DFT-PBE run on Cr (space group Fm-3m) finished: density of states within about 0.2 eV of the Fermi level = 1.846 states/eV per atom, mean Fermi velocity = 3.144 10⁵ m/s
DFT-r2SCAN run on trigonal GeTi3O8 (space group P312, no. 149), uniaxial [0001] strain of -4.5% finished: energy relative to the unstrained cell = 10.52 meV/atom, uniaxial stress, positive in tension = -3.143 GPa
DFT-PBE run on rhombohedral ordered CdS0.75Se0.25 (space group R3m, no. 160) (remark: doubtful) finished: mean electronic relative permittivity = 6.813, long-wavelength refractive index (mean over directions) = 2.610; vs experiment: CdS0.75Se0.25 (alloy, P63mc): refractive index 2.32 (film, transmission)
DFT-PBEsol run on NiAs-type NiTe (space group P6_3/mmc, no. 194), uniaxial [0001] strain of -3% (remark: without LO-TO splitting) finished: highest zone-center phonon frequency = 251 cm-1
rev-vdW-DF2 run on Al2NAs (space group P3m1), at 2 GPa finished: volume = 14.5 Å³/atom
DFT-PBE run on tetragonal Fe5Rh4Co (space group P4/m, no. 83) finished: lattice constant a = 6.644 Å, lattice constant c = 2.989 Å, density = 9.438 g/cm³, mean distance to the nearest neighbour = 2.543 Å
DFT (LDA) run on trigonal GeSi2 (space group P-3m1, no. 164), biaxially strained by +2% in the (0001) plane, cell otherwise fixed finished: mean electron effective mass = 0.27 m_e
MACE-MPA-0 (machine-learned potential) run on Pb2HfZrO6 (space group P4/mmm), at 8 GPa finished: volume = 14.0 Å³/atom
vdW-DF2 run on rhombohedral KVTe2 (space group R3m, no. 160) finished: net magnetic moment = 0.50 μB/atom
Stillinger-Weber (force field) run on trigonal CdZnSSe (space group P3m1, no. 156), uniaxial [0001] strain of -2.4% finished: lowest optical phonon at the zone centre (negative if imaginary) = 93.96 cm⁻¹
DFT-PBE run on hexagonal MnTe (space group P6_3/mmc, no. 194) finished: mean Fermi velocity = 3.329 10⁵ m/s, largest spin moment on one atom = 3.804 μB; vs experiment: ordered moment 5 μB (NiAs type, for Mn)
DFT-PBEsol run on Ba2LaNbO6 (space group C2/m), -1% biaxial strain in the (100) plane finished: calculated band gap = 3.17 eV
PET-OMAD-S (machine-learned potential) run on tetragonal ZrTaC2 (space group P4/mmm, no. 123), +6.75% shear, axes [001] and [110] (remark: without LO-TO splitting) finished: highest zone-center phonon frequency = 650 cm-1
DFT-PBE run on orthorhombic LiGaTaP3 (space group Ama2, no. 40) finished: density of states within about 0.4 eV of the Fermi level = 0.305 states/eV per atom
AM05 run on trigonal ordered WS1.25Se0.75 (space group P3m1, no. 156) finished: mean electron effective mass = 0.63 m_e
DFT (LDA) run on NiAs-type VS finished: formation energy = -1.17 eV/atom; vs experiment: formation enthalpy -188 kJ/mol (B8, 298 K)
DFT-HSE06 run on trigonal Ga3ScAl2N6 (space group P31m, no. 157), ε_biax = +1% in the (0001) plane finished: calculated smallest direct gap = 3.870 eV
rev-vdW-DF2 run on trigonal Sn4PtTe10 (space group P-3m1, no. 164), at p = 2 GPa finished: change in volume = -3.475 %
PET-OMAD-S (machine-learned potential) run on cubic HfTa3C4 (space group Pm-3m, no. 221) finished: longitudinal speed of sound in a polycrystal = 5.949 km/s, transverse speed of sound in a polycrystal = 3.362 km/s, elastic Debye temperature = 497.6 K
DFT-PBEsol run on SnGe2Te3 (space group I4/mmm), at 3 GPa finished: change in volume = -5.115 %
HSE06@PBE run on trigonal Mg3CdZn2Se6 (space group P3m1, no. 156), +2.25% shear, axes [1-100] and [0001] finished: calculated band gap = 2.05 eV
PET-OMat-S (machine-learned potential) run on HfMoTiN3 (space group Imm2) (remark: without LO-TO splitting) finished: highest zone-center phonon frequency = 619 cm-1
DFT-PBE run on tetragonal BaSrTi2S6 (space group P4/mmm, no. 123) finished: volume = 22.2 Å³/atom
DFT-PBE run on GeSiN2O (space group Cc) finished: volume = 13.2 Å³/atom